r²SCAN predicts that K3HCl2 in P-3m1 (-0.75% uniaxial strain along [11-20]) has a lattice constant a of 4.317 Å, a lattice constant c of 10.65 Å, a density of 1.836 g/cm³, a mean distance to the nearest neighbour of 3.025 Å, a shortest distance from Cl to its first shell of neighbours of 3.114 Å and a longest distance from Cl to its first shell of neighbours of 3.118 Å. Measurements on WMgO4 (P2/c) find a = 4.689, b = 5.675, c = 4.929 Å (on the paper's own axes) and a density of 6841 kg/m³. r²SCAN gives wolframite-type WMgO4 a lattice constant a of 4.685 Å, a lattice constant b of 5.687 Å, a lattice constant c of 4.923 Å, a density of 6.892 g/cm³, a mean distance to the nearest neighbour of 1.871 Å and a β of the conventional cell of 90.51 °. r²SCAN predicts that Ru2W2NbTa3 in Pmm2 has a lattice constant a of 3.190 Å, a lattice constant b of 6.382 Å, a lattice constant c of 6.397 Å, a density of 15.37 g/cm³ and a mean distance to the nearest neighbour of 2.760 Å. Measurements on PdHfSi (Pnma) find a = 6.57, b = 3.874, c = 7.565 Å (diffraction, on the paper's own axes). r²SCAN gives PdHfSi in Pnma a lattice constant a of 6.571 Å, a lattice constant b of 3.863 Å, a lattice constant c of 7.558 Å, a density of 10.84 g/cm³, a mean distance to the nearest neighbour of 2.560 Å and a shortest distance from Pd to another atom of 2.477 Å. HSE06 gives Cu2AgPS4 in I-42m a lattice constant a of 5.548 Å, a lattice constant c of 9.785 Å, a density of 4.346 g/cm³ and a mean distance to the nearest neighbour of 2.194 Å. r2SCAN+D3(BJ) gives SO2Cl2 in Fdd2 (at 2 GPa) a lattice constant a of 9.603 Å, a lattice constant b of 13.84 Å, a density of 2.412 g/cm³, a mean distance to the nearest neighbour of 1.653 Å, a shortest distance from Cl to its first shell of neighbours of 2.000 Å and a longest distance from Cl to its first shell of neighbours of 2.000 Å. HSE06 predicts that ZnHgCd2Se3S in Pmm2 has a lattice constant a of 4.193 Å, a lattice constant b of 8.483 Å, a lattice constant c of 5.977 Å, a density of 5.933 g/cm³, a mean distance to the nearest neighbour of 2.529 Å and a mean distance from Se to its 4 nearest neighbours of 2.621 Å. When ZnLaAsO (P4/nmm) is measured, a = 4.103, c = 9.078 Å (powder, X-ray diffraction). HSE06 gives ZrCuSiAs-type ZnLaAsO a lattice constant a of 4.095 Å, a lattice constant c of 9.131 Å, a density of 6.404 g/cm³ and a mean distance to the nearest neighbour of 2.472 Å. PBEsol predicts that AgMnInS3 in P1 (+2% biaxial strain in the (001) plane) has a lattice constant a of 4.042 Å, a lattice constant b of 5.772 Å, a lattice constant c of 6.828 Å, a density of 4.535 g/cm³, a mean distance to the nearest neighbour of 2.396 Å and a shortest distance from S to its first shell of neighbours of 2.334 Å. PBEsol predicts that TlNaS3 in Cm has a lattice constant a of 8.642 Å, a lattice constant b of 7.011 Å, a lattice constant c of 4.284 Å, a density of 4.352 g/cm³, a mean distance to the nearest neighbour of 2.429 Å and a mean distance from S to its nearest neighbour of 2.100 Å. HSE06 predicts that AlScN2 in P4/mmm (at 6 GPa) has a lattice constant a of 3.019 Å, a lattice constant c of 4.277 Å, a density of 4.257 g/cm³, a mean distance to the nearest neighbour of 2.135 Å, a shortest distance from Sc to its first shell of neighbours of 2.135 Å and a longest distance from Sc to its first shell of neighbours of 2.139 Å. r²SCAN gives NbTiLa2Ge2 in P-4m2 a lattice constant a of 4.105 Å, a lattice constant c of 8.452 Å, a density of 6.574 g/cm³, a mean distance to the nearest neighbour of 2.861 Å, a shortest distance from Nb to its first shell of neighbours of 2.747 Å and a longest distance from Nb to its first shell of neighbours of 2.903 Å.